Calculated properties

Formula	Symmetry	System	Theory	Remark	Result	lab value
InBi2Ga3N6	P31m	-	PET-OMat-S (machine-learned potential)	-	lowest zone-center optical phonon frequency (negative if imaginary) 67.31 cm-1	-
TaTi7Si8	Pmmm	-	vdW-DF2	-	formation energy -0.2 eV/atom	-
MoN (molybdenum mononitride)	P63/mmc	+1.5% shear strain between [11-20] and [1-100]	PBE	-	⟨dNN⟩ 2.161 Å; d_min(N–first shell) 2.144 Å; d_max from N to its first coordination shell 2.218 Å	-
YMg2	P6/mmm	-	PET-MAD-S 1.6 (machine-learned potential)	-	mean atomic volume 26 Å^3/atom	YMg2 (P63/mmc): volume 25.65 Å³/atom (diffraction)
InGa3P2Sb2	R3m	-	SevenNet-0 (machine-learned potential)	-	formation energy -0.2 eV/atom	-
Hf3Si3N8	P-6	-	PET-MAD-S 1.6+D3(BJ) (machine-learned potential)	-	lowest zone-center optical phonon frequency (negative if imaginary) -176.0 cm-1	-
TmHg	Pm-3m	-	PET-OMat-S (machine-learned potential)	-	formation energy -0.5 eV/atom	-
GeSb2Te4	R-3m	+1.5% biaxial strain in the (10-10) plane	PBEsol	-	strain along the (10-10) plane normal -1.801 %	-
alpha-TeO2	P41212	-	r²SCAN	doubtful	directional harmonic mean hole mass ⟨1/mh*⟩⁻¹ 2.350 m₀	-
GdAgSi2	C2/m	-	PBE+U	-	formation energy -0.3 eV/atom	-
Ag2ClI	R-3m	-	LDA	-	computed Eg^dir 0.227 eV	-
ZrSiC2	Cm	-	PBEsol	-	effective mass of electrons 0.61 m₀	-
TiVCl6	P-31m	-	vdW-DF-cx	doubtful: it includes the strain energy of another functional's geometry	formation energy -1.7 eV/atom	-
Si2CGe	Pmn21	+3.6% shear strain between [001] and [010]	MACE-MPA-0 (machine-learned potential)	doubtful: it relaxed to a cell whose proportions differ from the given one's by over 8%	ΔE vs. the undeformed cell 3.788 meV per atom; σ_shear 2.304 GPa	-
MgCuPCl	R3m	-	PBE+D3(BJ)	-	formation energy -0.7 eV/atom	-
β-trilithium phosphate	-	+0.8% uniaxial strain along [001]	PBE	-	directional harmonic mean hole mass ⟨1/mh*⟩⁻¹ 3.345 m₀; ΔE vs. the undeformed cell 0.151 meV per atom; uniaxial stress (tension positive) 0.969 GPa	-
CoNiGeSi	P21	-	PBEsol	-	mean atomic volume 12 Å^3/atom	-
BiInH6	P4/mmm	P4/mmm order with 33% unlike pairs	r²SCAN	-	computed Eg 0.0 eV	-
Sn2Zn2Se3Te	P4/mmm	-	PET-OMAD-S (machine-learned potential)	-	mean atomic volume 23 Å^3/atom	-
AlTaCSi	R3m	-	PBE	-	density of states within about 0.2 eV of the Fermi energy 0.269 states/eV per atom; avg. Fermi velocity vF 6.362 10⁵ m/s	-
rhombohedral barium titanium oxide	R3m	+3% biaxial strain in the (0001) plane, other dimensions held	PBE0	-	computed Eg^dir 5.516 eV	unstrained BaTiO3 (tetragonal, P4mm): smallest direct gap 3.05 eV (single crystal, 298 K, from k^2 extrapolation, optical absorption edge)
ZrSiO4 (zirconium orthosilicate)	Cmmm	-	LDA	-	computed Eg^dir 1.334 eV	-
Mn2SSe	P-6m2	-1% uniaxial strain along [1-100]	PBEsol	doubtful	density of states within about 0.2 eV of the Fermi energy 0.223 states/eV per atom	-
CuCoPtNi	Pmmm	+1.5% biaxial strain in the (100) plane, other dimensions held	LDA	-	density of states at the Fermi energy 1.487 states/eV per atom; avg. Fermi velocity vF 2.381 10⁵ m/s; electron spin polarization in an energy window around EF -64.44 %; max. atomic spin moment ms 1.713 Bohr magnetons; ΔE vs. the undeformed cell 7.957 meV per atom; average in-plane stress (tensile positive) 6.980 GPa	-
MgCrO2	R-3m	-	PBE	not the ground state	computed Eg 0.0 eV	-
AgAu4In	P-6m2	-	PBE	-	formation energy -0.1 eV/atom	-
B2NP	P-6m2	-	LDA	without LO-TO splitting	highest-frequency Γ mode without LO–TO splitting 1373 cm-1	-
CoPtPdNi	Pmmm	-	PBE	-	net magnetization 0.9 μB per atom	-
orthorhombic germanium monosulfide	-	-	PBE0	-	computed Eg 2.4 eV	band gap 1.77 eV (B16)
ordered MoSe0.25Te1.75	P3m1	-	LDA	-	mean atomic volume 24 Å^3/atom	-
Mn3Ge	Pm-3m	-	PBE	-	density of states within about 0.2 eV of the Fermi energy 1.079 states/eV per atom; electron spin polarization in an energy window around EF 61.17 %; max. atomic spin moment ms 1.683 Bohr magnetons	Mn3Ge (P63/mmc): ordered moment 2.2 μB (for Mn, give or take 0.1, at 10 K, by polarised neutron diffraction, on a single crystal)
MgCaCl4	-	sheet	PW91	-	EA 2.8 eV	-